Computed values

At the r²SCAN, intrinsic part, bands filled at 300 K level, cubic tantalum(III) nitride shows a spin Hall conductivity in r2SCAN with the spin along its own flow of 0 ħ/e S/cm and a spin Hall conductivity in r2SCAN of -272 ħ/e S/cm. At the r2SCAN level, Y3S4 (R3m, rhombohedral) shows a least plasma energy over polarisations of 0.17 eV, a ratio of the second-greatest to the greatest of the three principal plasma energies of 1, a share of sunlight that a flat surface absorbs of 71 %, a plasmonic quality −ε1/ε2 at 1550 nm of 1.15, a reflectance at 1550 nm of 68 % and a contrast of the reflectance between polarisations at 1550 nm of 55 points. At the r2SCAN level, the (010) surface of Rb2CrO4 (Pnma) (no spin) shows a surface energy of 0.29 J/m2. According to HSEsol, Al2SiTe (I-42d) has a calculated least direct gap of 1.48 eV, a density of 3.36 g/cm³ and an energy above competing phases of 41 meV/atom. According to r²SCAN+U, LiLa2NbO6 (P21/c, monoclinic) (without spin polarization) has a bulk modulus of 103 GPa. At the r²SCAN+rVV10 with independent particles and HSE06's gap level, orthorhombic distrontium silicide shows a spread of the onset of absorption between polarisations of 0.67 eV, an electronic permittivity by independent particles of 12.55, a limiting solar efficiency of a film 500 nm thick of 24.5 % and an absorption coefficient at 589 nm of 52.47 per μm. According to r²SCAN, at 300 K with vibrations, Sc3AlSi2 (Cmcm, orthorhombic) has a volume at 300 K with vibrations by r2SCAN of 19.26 Å³ per atom. According to r2SCAN, the (010) surface of MgCoNi (Imma, orthorhombic) has a work function of 3.89 eV. At the r2SCAN level, Ag2CdSiSe2S2 (C2) shows a volume of 23.8 Å³/atom. According to the spin-polarised Bethe-Salpeter equation (on G0W0's levels from HSE06), mercury chromite (Fd-3m, cubic) has an energy of the lowest d-d exciton by the Bethe-Salpeter equation of 2.07 eV. According to Boltzmann equation in the hybrid HSE06, LaCrSbO6 (Cc, monoclinic) (temperature: 300) has a mean width of the phonons, as a share of their frequency, at 300 K by the Boltzmann equation in HSE06 of 1.96 % and a share of the lattice thermal conductivity that is tunnelling between modes at 300 K by the Boltzmann equation in HSE06 of 8.84 %. According to r²SCANh, of the electrons alone, at long wavelengths, NdBi3O6 (R3) has a birefringence of 0.041 and a refractive index of 2.317. According to Meep, on r²SCAN, Ba6Bi6O17 (Immm, orthorhombic) has a wire-grid extinction ratio at 365 nm of 5.5 dB and a wire-grid transmittance at 365 nm of 76 %. According to r2SCAN, Y4Pt3Si (Pmm2, orthorhombic) has a formation energy of -1.22 eV/atom. According to r2SCAN, Y2NiGe6 (Cmce, orthorhombic) (wavelength: 633, thickness: 10) has a yellowness b* of 2, a chroma C* of 2, a share of sunlight that a flat surface absorbs of 44 %, a transmittance of daylight through a film 10 nm thick of 16 %, a width of the hyperbolic range of photon energy of 0.00 eV and a contrast of the reflectance between polarisations at 633 nm of 8 points. At the r2SCAN level, gold (Fm-3m, cubic) shows a density of 18.64 g/cm³, an energy above competing phases of 4 meV/atom, a cohesive energy of 3.39 eV/atom and a states at Fermi level of 0.27 per eV per atom. In experiments on Au (Fm-3m), the density is 19.32 g/cm³ (fcc, 273 K) and the cohesive energy is 3.81 eV per atom (fcc). At the r²SCAN+rVV10 level, the (11-23) surface of Bi4In2Se9 (P-3c1, trigonal) shows a surface energy of 0.39 J/m2. At the r2SCAN level, CuBCl4 (P-42c, tetragonal) shows an electronic permittivity by r2SCAN of 3.24. At the r2SCAN level, Hf5Ge2Sb2 (Cmce, orthorhombic) shows a ratio of the second-greatest to the greatest of the three principal plasma energies of 0.97, a share of sunlight that a flat surface absorbs of 47 %, a transmittance of daylight through a film 10 nm thick of 32 %, a plasmonic quality −ε1/ε2 at 633 nm of 0.00, a reflectance at 633 nm of 47 % and a contrast of the reflectance between polarisations at 633 nm of 8 points. At the r²SCAN+rVV10 level, Rb2SeS2 (Cmc21, orthorhombic) shows a formation energy of -0.98 eV/atom. At the r2SCAN level, Ca4PtO6 (R-3c, rhombohedral) shows a formation energy of -2.58 eV/atom. According to r2SCAN, Li5Ag (C2/m, monoclinic) has a volume of 17.8 Å³/atom. According to strained cells' stresses (r²SCAN+rVV10), MgHg2Se3 (Imm2, orthorhombic) has a longitudinal modulus, as AMSET was given it of 70 GPa. At the r2SCAN level, YNi5B2 (Immm, orthorhombic) shows a volume of 11.0 Å³/atom. According to r²SCAN+U, alpha-gadolinium molybdate (remark: the magnetic order is undecided) has a net magnetic moment of 0.82 μB/atom. At the PBEsol+DMFT at 600 K, paramagnetic, with an assumed rate for phonons level, Ba2LaMn2O7 (I4/mmm, tetragonal) shows a resistivity at 600 K by DMFT of 974 μΩ cm and a Seebeck coefficient at 600 K by DMFT of -3.6 μV/K. At the r2SCAN level, molybdenum dinitride (P-6m2, hexagonal) shows a density of 7.26 g/cm³, an energy above competing phases of 41 meV/atom and a cohesive energy of 5.47 eV/atom. According to HSE06, ordered Rb1.5Na0.5Te (Ibam, orthorhombic) has a volume of 44.8 Å³/atom. According to r2SCAN, Li2MgIn (Fm-3m, cubic) has a net magnetic moment of 0.00 μB/atom. According to PBEsol, W2C (P-31m) has a bulk modulus of 359 GPa. According to HSE06, ordered Mg0.5Zn0.5Te (Pmn21, orthorhombic) has a calculated least direct gap of 2.70 eV and a calculated band gap with spin-orbit coupling of 2.42 eV. According to r2SCAN, spinel cadmium aluminum sulfide has a volume of 19.5 Å³/atom. In experiments on CdAl2S4 (I-4), the volume is 22.82 Å³/atom (diffraction).